First-principles data

PBE+U run on SrMn3Ge4O12 [Im-3] finished: formation energy from the elements = -2.15 eV per atom
LDA run on ThSb2 [P4/nmm], +1.5% biaxial strain in the (110) plane, other dimensions held finished: calculated band gap = 0.00 eV
HSE06 run on ordered Hf0.5Ti0.5I4 [P2] finished: calculated min. direct gap = 1.991 eV
LDA run on beta-tetraphosphorus pentasulfide finished: calculated band gap = 2.07 eV
r²SCAN run on YScGa2N4 [R-3m] finished: average volume per atom = 11.2 Å3/atom
HSE06@PBE run on orthorhombic tridymite (silicon(IV) oxide) [C2221], +3% [010] uniaxial strain, lateral dimensions fixed finished: calculated min. direct gap = 7.330 eV [expt.: unstrained SiO2 (P42/mnm): optical gap 8.75 eV (single crystal, 290 K, optical absorption threshold)]
SevenNet-0 (machine-learned potential) run on ordered In0.2Ga0.6Al0.2Sb [Imm2] finished: formation energy from the elements = -0.14 eV per atom
PBE run on CaMg2Sb2 [P-3m1], uniaxially strained by -1.2% along [1-100] finished: average strain perpendicular to the loading direction = 0.317 %
GW (G0W0@PBE) run on KBBF (KBe2BO3F2) [R32], (0001)-plane biaxial strain: -2.25% finished: calculated min. direct gap = 8.903 eV [expt.: unstrained KBe2BO3F2 (R32): optical gap 8.43 eV (UV absorption edge)]
SCAN run on ordered Si0.75Ge0.25O2 [C2] finished: average volume per atom = 14.1 Å3/atom
LDA run on ordered In1.5Ga1.5N2As [P3m1] finished: DOS within ~0.4 eV of EF = 0.158 states/eV per atom
LDA run on ordered CdTe0.25S0.75 [P-43m], uniaxially strained by +0.8% along [111] finished: average volume per atom = 26.6 Å3/atom
PBEsol run on PtCu2 [P-3m1] (remark: doubtful: it includes the strain energy of another functional's geometry) finished: formation energy from the elements = -0.08 eV per atom
PBE run on YGa2N3 [P-3m1] finished: C13 = 81.92 GPa, C33 = 367.1 GPa, C44 = 73.97 GPa, Poisson's ratio (Voigt–Reuss–Hill average) = 0.318, speed of sound (longitudinal, polycrystalline) = 6.468 km/s, vt (polycrystal) = 3.341 km/s
PBEsol run on Li2TaVO6 [R-3] finished: average volume per atom = 9.8 Å3/atom
PBE run on ordered W0.5Mo0.5N [Pmm2], (010)-plane biaxial strain: -2% finished: DOS within ~0.2 eV of EF = 0.517 states/eV per atom, avg. Fermi velocity vF = 5.530 10⁵ m/s, elastic strain energy = 18.14 meV/atom, mean in-plane stress σ∥ (positive = tensile) = -14.14 GPa
r2SCAN+rVV10 run on PtSe2 (platinum(IV) selenide) [Pa-3] (remark: doubtful: it includes the strain energy of another functional's geometry) finished: ΔE vs. 1T structure = 208.4 meV/atom
MACE-MPA-0 (machine-learned potential) run on NbTi3O8 [C222] finished: polycrystalline shear modulus in the Voigt-Reuss-Hill approximation = 40.07 GPa, Hill Young's modulus EH = 109.5 GPa
GFN1-xTB (tight binding) run on NbWMo2S8 [Pmm2], uniaxially strained by -1% along [010] finished: DOS within ~0.4 eV of EF = 0.320 states/eV per atom, elastic strain energy = 0.520 meV/atom, axial stress under uniaxial loading (tensile positive) = -0.934 GPa
r2SCAN+D3(BJ) run on Zn2PI [P3m1] finished: calculated band gap = 1.25 eV
LAK run on Ta2TiVC4 [Pmmm], (010)-plane biaxial strain: +1.6% finished: DOS within ~0.2 eV of EF = 0.357 states/eV per atom
PBE run on Fe3Co3Ga2C [P4mm], P = 6 GPa finished: magnetic moment = 0.81 μB per atom
PBEsol run on SnSiO4 [P21], +3.6% shear strain between [100] and [010] finished: elastic strain energy = 1.142 meV/atom, shear component of the stress tensor = 0.682 GPa
PBE run on PdNiZn2 [P4/mmm] finished: lowest zone-center optical phonon frequency (negative if imaginary) = 139.2 cm⁻¹